First-principles data

Ag12Ga6Sn (R-3) | r2SCAN | DOS at the Fermi level: 0.28 per eV per atom
ilmenite-type LiAsO3 (R-3) | r2SCAN | electron effective mass m*: 0.57 m₀
PtSi4P4 (P1) | r2SCAN | ΔHf: -0.29 eV per atom
Am3CmV4O16 (C222) | r²SCAN shifted to the HSE06 gap | index of refraction along a at a wavelength of 589 nm: 2.20 | RI at 589 nm (along b): 2.05 | RI at 589 nm (along c): 2.05
Ba4PdAu (P4/mmm) | r2SCAN | σ_abs/V for a small spherical nanoparticle in water at λ = 400–700 nm: 35 μm²/μm³ | σ_abs/V for a small spherical nanoparticle in water at λ = 700–1350 nm: 7.1 μm²/μm³
Ti3FeRu2 (P4/mmm) | r2SCAN | ΔHf: -0.63 eV per atom
Sc3OS (Cmcm) | r2SCAN | real part of the relative permittivity at 633 nm: -0.75 | imaginary part of the dielectric constant at a wavelength of 633 nm: 12
LiTlZrBr6 (P-31c) | r²SCAN+rVV10 | electron effective mass m*: 1.50 m₀
SrTeS2 (C2/c) | HSE06 | calculated Eg (direct): 1.53 eV | calculated band gap including spin-orbit coupling: 1.48 eV | calculated lowest direct energy gap with spin–orbit effects: 1.54 eV
HfSiTe4 (Cmc21) | r²SCAN+rVV10 | elastic constant C11: 96.8 GPa | elastic constant C12: 14.3 GPa | elastic constant C13: 15.0 GPa | elastic constant C22: 32.1 GPa | elastic constant C23: 16.0 GPa | elastic constant C33: 84.3 GPa
CsTlSc2S4 (P-6m2) | r2SCAN | effective hole mass parallel to the ab plane: 1.6 m₀ | mh* along c: 0.39 m₀
thorianite (ThO2) | r2SCAN | elastic constant C11: 372 GPa | elastic constant C12: 114 GPa | elastic constant C44: 75.9 GPa [measured: C11 367 GPa (fluorite, single crystal, 300 K, ultrasonic pulse-echo), C12 106 GPa (fluorite, single crystal, 300 K, ultrasonic pulse-echo), C44 79.7 GPa (cubic, single crystal, 298 K)]